Calculated properties

* HgCdS$_{2}$ [I-42d, No. 122]: r2SCAN+rVV10 formation energy -0.49 eV per atom
* Ag2WO4 [Cm]: DFT-HSE06 formation energy -1.19 eV per atom [experiment: Ag2WO4 (phase not stated): formation enthalpy = -221.2 kcal/mol (298 K)]
* Ta$_{3}$OsC [P4/nmm, No. 129]: DFT-r2SCAN net magnetic moment 0.00 μB per atom
* Na$_{3}$CoGeO$_{5}$ [P2$_{1}$, No. 4]: r2SCAN+U volume 13.7 Å³ per atom
* Ag$_{2}$Sr$_{3}$O$_{4}$Br$_{2}$ [I4/mmm, No. 139]: rev-vdW-DF2 formation energy -1.83 eV per atom
* LaMn$_{6}$GaSn$_{5}$ [R3m, No. 160]: DFT-r2SCAN density 7.05 g/cm³, energy above competing phases 111 meV/atom, cohesive energy 3.40 eV/atom, states at Fermi level 0.61 per eV per atom
* Cs2ReF6 [P-3m1]: r2SCAN+rVV10 spin polarisation of a current along its best direction 0.0 %, largest altermagnetic splitting 0.00 eV, mean altermagnetic splitting 0.000 eV
* Ag$_{2}$HgS$_{2}$ [C2/c, No. 15]: r2SCAN+rVV10 calculated band gap 1.44 eV
* Li3Te [Fm-3m]: DFT-PBE volume 20.0 Å³ per atom
* NiF$_{3}$ [R-3, No. 148], transition: Curie: r2SCAN linear response, Monte Carlo Curie temperature by linear response 71 K
* K$_{2}$Pb$_{2}$O$_{3}$ [I2$_{1}$3, No. 199]: DFT-HSE06 calculated band gap 2.39 eV
* Zn$_{3}$Al$_{2}$Te$_{6}$ [C2, No. 5]: HSEsol volume 29.2 Å³ per atom
* HfNi$_{2}$ZnSb$_{2}$ [I-42d, No. 122]: DFT-r2SCAN volume 18.1 Å³ per atom
* Sr$_{2}$Pd$_{3}$Si$_{5}$ [Ibam, No. 72]: DFT-r2SCAN calculated band gap 0.00 eV
* ErMnC$_{2}$ [Amm2, No. 38]: DFT-r2SCAN (remark: 4f moments left out) largest atomic moment 2.45 μB, magnetisation 0.58 T, size of the spin polarisation at Fermi level 26 %, lead of parallel spins over the best other order 19 meV per magnetic atom
* Ca₂CrRuO₆ [No. 11]: r2SCAN+U density 4.94 g/cm³, energy above competing phases 23 meV/atom
* EuTiO$_{3}$ [Pm-3m, No. 221]: DFT-r2SCAN bulk modulus 196 GPa [experiment: bulk modulus = 180.9 GPa (cubic perovskite, powder, 300 K, high-pressure x-ray diffraction)]
* KMn$_{5}$O$_{10}$ [P2$_{1}$/c, No. 14]: r2SCAN+U (remark: the magnetic order is undecided) largest atomic moment 3.26 μB, magnetisation 0.79 T
* NaTlS$_{2}$ [Pna2$_{1}$, No. 33]: DFT-r2SCAN volume 28.3 Å³ per atom
* Eu$_{2}$SbI [R-3m, No. 166]: r2SCAN+rVV10 density 6.35 g/cm³, energy above competing phases 3 meV/atom, cohesive energy 3.78 eV/atom, states at Fermi level 0.21 per eV per atom
* SrReN$_{3}$ [R3m, No. 160]: DFT-r2SCAN volume 13.0 Å³ per atom
* Lu2(CN2)3 [P6/mmm]: r2SCAN+D3 volume 16.6 Å³ per atom [experiment: Lu2(CN2)3 (R32): volume = 15.16 Å³/atom (293 K, diffraction)]
* MoBr$_{3}$ [P-62m, No. 189]: r2SCAN+rVV10 net magnetic moment 0.50 μB per atom
* MgCrN$_{2}$ [I-42d, No. 122]: r2SCAN+rVV10 largest atomic moment 1.67 μB, magnetisation 0.50 T, size of the spin polarisation at Fermi level 96 %, lead of parallel spins over the best other order 41.3 meV per magnetic atom